1. L12 hafnium trialuminide: GGA-PBEsol energy of formation -0.38 eV per atom [observed: HfAl3 (I4/mmm): formation enthalpy = -148 kJ/mol, or -0.384 eV per atom (give or take 0.021, at 300 K, by direct drop calorimetry)]
2. Li$_4$CaZn (Cmmm): r²SCAN volume 21.9 Å³ per atom
3. Y$_2$BiO$_2$ (I4/mmm): r²SCAN+D4 bulk modulus 78 GPa
4. La$_3$Bi$_2$Ga$_3$O$_{12}$ (P1), neutral vacancy on the gallium sublattice: r²SCAN change of the net moment by a vacancy 1 μB
5. Fe$_7$Be$_6$Al (P4/mmm): r²SCAN (remark: the magnetic order is undecided) largest atomic moment 2.47 μB, magnetisation 0.21 T, size of the spin polarisation at Fermi level 0.00 %, lead of parallel spins over the best other order -10 meV per magnetic atom
6. NaNi$_2$AlO$_6$ (P2/m): r²SCAN+U+rVV10 density 4.02 g/cm³, energy above competing phases 57 meV/atom
7. Ba$_2$IrO$_3$ (Immm): r²SCAN shear modulus 52 GPa, Young's modulus 134 GPa
8. Mg$_2$Sc$_7$InTiTe$_{14}$Se$_2$ (R3m), copper interstitial: r²SCAN (remark: in a cell of 27 atoms) volume that one added Cu atom takes up -1.3 Å³
9. Sr$_2$Zr$_3$N$_5$ (P2$_1$/m): r²SCAN surface energy of the lowest termination of the easiest face 0.86 J/m², work function of the lowest termination of the easiest face 1.67 eV
10. ordered Ge$_{0.5}$Si$_{0.5}$ (Pnma): the study of doping limits (r²SCAN, against HSE06's band edges) p-type doping limit above the valence-band top -1.65 eV, n-type doping limit below the conduction-band bottom -0.70 eV
11. Ca$_4$Al$_2$Sb$_2$Se$_3$ (P$\bar{3}$m1): r²SCAN shear modulus 34 GPa, Young's modulus 83 GPa
12. BaSrInTaO$_6$ (R3): r²SCAN energy of formation -2.96 eV per atom
13. GeSb$_2$S$_4$ (R$\bar{3}$m): r²SCAN+rVV10 volume 22.9 Å³ per atom
14. aluminium phosphate (AlPO$_4$) (Cmcm): r²SCAN computed least direct gap 6.25 eV
15. AgGaSi3H2Br2Cl (P-1): a search for surface states (r²SCAN) computed part of the gap that surface states fill 0.00 eV, computed reach of filled surface states into the gap 0.00 eV, computed reach of empty surface states into the gap 0.00 eV
16. Nb2WSi2 (P4/mbm): r²SCAN density 9.26 g/cm³, energy above competing phases 27 meV/atom, cohesive energy 6.56 eV/atom, states at Fermi level 0.51 per eV per atom
17. ZnTiN2 (P21): r²SCAN+rVV10 computed band gap 1.99 eV
18. (100)-oriented Ti$_3$SbN surface (Pm$\bar{3}$m): r²SCAN surface energy 1.23 J/m²
19. barium carbonate (BaCO$_3$) (R$\bar{3}$c): HSE computed least direct gap 6.08 eV
20. ordered ZrGe$_{0.5}$Si$_{1.5}$ (Pmma): r²SCAN volume 17.1 Å³ per atom
21. (001)-oriented Ni$_6$ZnSnN$_2$ surface (P4/mmm), slab: large: RPBE adsorption energy of H by RPBE -0.11 eV, adsorption energy of Cl by RPBE -0.74 eV, adsorption energy of H less that of Cl by RPBE 0.64 eV
22. germanium monotelluride (GeTe) (P6$_3$mc): r²SCAN electronic permittivity by r2SCAN 7.79 [observed: GeTe (R3m): electronic permittivity = 36 (295 K)]
23. (010)-oriented Cu$_2$NiO$_4$ surface (C2/c): r²SCAN+U+rVV10 ionization potential 7.16 eV
24. Li$_4$SrMg$_4$ (I4/mmm): r²SCAN density 1.59 g/cm³, energy above competing phases 75 meV/atom, cohesive energy 1.65 eV/atom, states at Fermi level 0.51 per eV per atom
25. Cu$_2$MgRe$_2$Cl$_{12}$ (P2): r²SCAN+rVV10 net moment 0.00 μB per atom
26. (010)-oriented NiTiF$_8$ surface (Pnma): r²SCAN+rVV10 semilocal electron affinity 9.22 eV, semilocal ionisation energy 10.80 eV
27. WONH (P3m1): r²SCAN+rVV10 volume 9.5 Å³ per atom
28. FeAlSi (Fdd2): r²SCAN density 5.10 g/cm³, cohesive energy 4.47 eV/atom, states at Fermi level 0.195 per eV per atom
29. KTi3Nb2N6 (P-3m1): r²SCAN energy of formation -1.45 eV per atom
30. (10$\bar{1}$2)-oriented Co$_3$Al$_2$Si surface (P$\bar{3}$m1): r²SCAN work function 4.81 eV
31. Tl$_2$Ta$_4$O$_{11}$ (C2/c): HSE net moment 0.00 μB per atom
32. La3SmNi4 (Pm): r²SCAN volume 22.1 Å³ per atom